Simulation summary

Task: estimate the r2SCAN meta-GGA result for Au2 Br1 Cl3 Cs3 I1 (I-4m2, no. 119).
Answer: conduction-band effective mass 0.24 mₑ

Task: estimate the r2SCAN meta-GGA result for Np1 Os2 Si2 (I4/mmm, no. 139).
Answer: cell volume per atom 16.9 Å³ per atom

Task: estimate the r²SCAN+D3(BJ) result for B4 C1 Cl6 O1 (R3m, no. 160) (at 1.5 GPa).
Answer: cell volume per atom 19.1 Å³ per atom
Experiment gives B4 C1 Cl6 O1 (R3m) at ambient pressure a volume of 22.69 Å³/atom (292 K, diffraction).

Task: estimate the GGA-PBEsol result for ordered KAl0.5Ga0.5S2 (C2, no. 5).
Answer: formation energy -1.14 eV/atom

Q: What does HSE06 hybrid DFT give for F6 K1 P1 (R-3, no. 148)?
A: The cell volume per atom is 14.0 Å³ per atom.
Measurements on F6 K1 P1 (Pa-3) find a volume of 14.32 Å³/atom (diffraction).

Q: What does HSE06 hybrid DFT give for F6 Li2 Si1 (P321, no. 150)?
A: The conduction-band effective mass is 0.65 mₑ.

Q: What does rVV10 give for Ga2Sc2Se3Te3 (P2/m)?
A: The bulk modulus B0 is 33 GPa.

Task: estimate the GGA-PBEsol result for Ag1 Ni1 Pd6 (P4/mmm, no. 123) (remark: without LO-TO splitting).
Answer: ω_max(Γ) 231 cm-1

Q: What does HSE06 hybrid DFT give for ordered Cd0.75Hg0.25Se (Amm2, no. 38)?
A: The computed direct band gap is 0.988 eV.

Q: What does PET-OMat-S (machine-learned potential) give for Ge3 Si10 Sn1 (R3m, no. 160) (+1% biaxial strain in the (0001) plane)?
A: The cell volume per atom is 22.3 Å³ per atom.

Task: estimate the HSE06 hybrid DFT result for Ca6 Hf1 S8 (Fm-3m, no. 225).
Answer: computed direct band gap 3.312 eV and hole effective mass mh* harmonically averaged over directions 0.652 mₑ

Task: estimate the HSE06+D3 result for Br2 Ga1 I1 (C2/m, no. 12).
Answer: mean Ga-site bond distance (CN = 6) 2.616 Å

Q: What does r2SCAN meta-GGA give for Bi1 N1 Zr2 (P63/mmc, no. 194)?
A: The formation energy is -1.10 eV/atom.

Q: What does PBEsol+SOC give for D019 MoCo3 (P63/mmc, no. 194) (-0.5% biaxial strain in the (0001) plane)?
A: The magnetic moment is 0.21 μB per atom.

Task: estimate the r²SCAN+D3(BJ) result for Nb2WMoSe8 (Pmm2).
Answer: cell volume per atom 21.3 Å³ per atom

Task: estimate the GGA-PBEsol result for Ga3 Ru7 (C2/m, no. 12).
Answer: D(E) averaged from about 0.2 eV below to about 0.2 eV above EF 0.824 states/eV per atom, Voigt–Reuss–Hill shear modulus 79.15 GPa, E_VRH 215.5 GPa, Poisson's ratio from the Hill-averaged bulk and shear moduli 0.361, longitudinal sound speed in the polycrystalline material 5.696 km/s and aggregate shear-wave velocity VS 2.657 km/s

Q: What does HSE06 hybrid DFT give for t-HfO2 (+1.6% uniaxial strain along [110], other dimensions held)?
A: The computed direct band gap is 6.332 eV and the σ_uniaxial (tensile > 0) is 8.208 GPa.
As measured, unstrained HfO2 (monoclinic, P21/c) has a smallest direct gap of 5.61 eV (powder, 300 K, diffuse reflectance).

Q: What does GGA-PBEsol give for Rh4CuAl3 (R-3m) (+1% uniaxial strain along [1-100])?
A: The cell volume per atom is 13.0 Å³ per atom.

Q: What does r2SCAN meta-GGA give for C5 Cl3 Mn1 O5 Sn1 (P21/c, no. 14) (-1% biaxial strain in the (001) plane)?
A: The conduction-band effective mass is 1.89 mₑ.

Task: estimate the r2SCAN meta-GGA result for Hf1 Rb4 S4 (I-42m, no. 121) (at 4 GPa).
Answer: cell volume per atom 33.1 Å³ per atom

Task: estimate the HSE06 hybrid DFT result for Al2 Cr1 Mn1 Pt4 (P4mm, no. 99).
Answer: D(E) averaged from about 0.4 eV below to about 0.4 eV above EF 0.260 states/eV per atom and highest spin moment of any atom 4.263 Bohr magnetons

Q: What does SCAN+rVV10 give for ordered Hf0.5Zr0.5Fe2 (P-3m1, no. 164)?
A: The magnetic moment is 1.24 μB per atom.

Task: estimate the PBEsol+D3(BJ) result for Li2CaMgCl6 (R3).
Answer: computed direct band gap 5.795 eV

Q: What does r2SCAN meta-GGA give for Al1 Ni4 Ti2 Zn1 (P-3m1, no. 164) (-1.2% uniaxial strain along [1-100])?
A: The cell volume per atom is 12.9 Å³ per atom.

Q: What does r2SCAN meta-GGA give for Al1 Bi3 Cd3 Ga2 Te3 (Cm, no. 8) (Cm order with 56% unlike pairs)?
A: The cell volume per atom is 33.6 Å³ per atom.

Task: estimate the GGA-PBEsol result for Ge4 Pt3 Zr1 (Pm, no. 6).
Answer: D(E) averaged from about 0.2 eV below to about 0.2 eV above EF 0.552 states/eV per atom

Q: What does r2SCAN meta-GGA give for ordered Ta0.5Nb0.5RuCu2 (Pmm2, no. 25) (+2% uniaxial strain along [001])?
A: The maximum first-shell bond length around tantalum is 2.757 Å and the mean lateral strain ε_lat is -0.732 %.

Q: What does r2SCAN meta-GGA give for As1 Nb1 (Pnma, no. 62) (on the lattice of MoAs)?
A: The D(E) averaged from about 0.2 eV below to about 0.2 eV above EF is 0.353 states/eV per atom.

Q: What does r2SCAN meta-GGA give for Hf2 N4 V1 Zr1 (Pmmm, no. 47) (on the lattice of Hf2ZrTiN4)?
A: The longitudinal sound speed in the polycrystalline material is 6.868 km/s, the aggregate shear-wave velocity VS is 4.033 km/s and the θD^el is 594.2 K.

Q: What does MACE-MPA-0 (machine-learned potential) give for Au3 Bi2 K1 Rb2 (R-3m, no. 166)?
A: The formation energy is -0.36 eV/atom.

Task: estimate the BEEF-vdW result for Ag1 Co7 (P-6m2, no. 187).
Answer: magnetic moment 1.45 μB per atom

Task: estimate the LC-ωPBE result for Bi2 Hf2 Ni1 Ru1 (I-42d, no. 122).
Answer: computed direct band gap 4.726 eV, Voigt–Reuss–Hill shear modulus 84.19 GPa, E_VRH 215.0 GPa, elastic stiffness coefficient c11 279.0 GPa, elastic stiffness coefficient c12 101.5 GPa and elastic stiffness coefficient c13 102.6 GPa